## In3GaTeSe3 [P3m1], -1.2% biaxial strain in the (0001) plane
HSE06 hybrid DFT results
computed lowest direct band-gap energy E_dir: 0.834 eV

## SrPbZr2S6 [Pmm2]
HSE06@PBE results
computed lowest direct band-gap energy E_dir: 1.859 eV

## HfSSe [#156], +1.5% uniaxial strain along [1-100], other dimensions held
GLLB-SC results
computed lowest direct band-gap energy E_dir: 2.309 eV

## ScAgO2 [P63/mmc]
HSE03 results
computed lowest direct band-gap energy E_dir: 3.919 eV

## gray selenium
DFT (PBE) results
computed lowest direct band-gap energy E_dir: 1.187 eV
experiment: smallest direct gap 1.95 eV (at an unstated temperature)

## LiGaS₂ (lithium thiogallate) [#164], +3% biaxial strain in the (0001) plane, other dimensions held
GW (G0W0@PBE) results
computed lowest direct band-gap energy E_dir: 3.028 eV
experiment: LiGaS2 (Pna21): optical gap 4.02 eV (at 80 K, from a Tauc plot of absorption, on a single crystal)

## MgSn₅O₆ [#8]
PBE+D3(BJ) results
computed lowest direct band-gap energy E_dir: 1.262 eV

## BaSrZr2O6 [P4/mmm]
DFT (PBEsol) results
computed lowest direct band-gap energy E_dir: 3.289 eV

## CsAgO [#139], at 2 GPa
r2SCAN+rVV10 results
computed lowest direct band-gap energy E_dir: 1.623 eV

## FeSi-type RuSi [P213]
HSE06 hybrid DFT results
remark: doubtful: the step to a band edge, which was taken from another method's bands, may not hold here
computed lowest direct band-gap energy E_dir: 0.877 eV
experiment: band gap 0.26 eV (electrical transport)

## Ga4Se3S [P3m1]
PBE+D3 results
computed lowest direct band-gap energy E_dir: 0.821 eV

## ordered GaSe₀.₈₇₅S₀.₁₂₅ [#156], +1% biaxial strain in the (0001) plane
HSE06@PBE results
computed lowest direct band-gap energy E_dir: 1.282 eV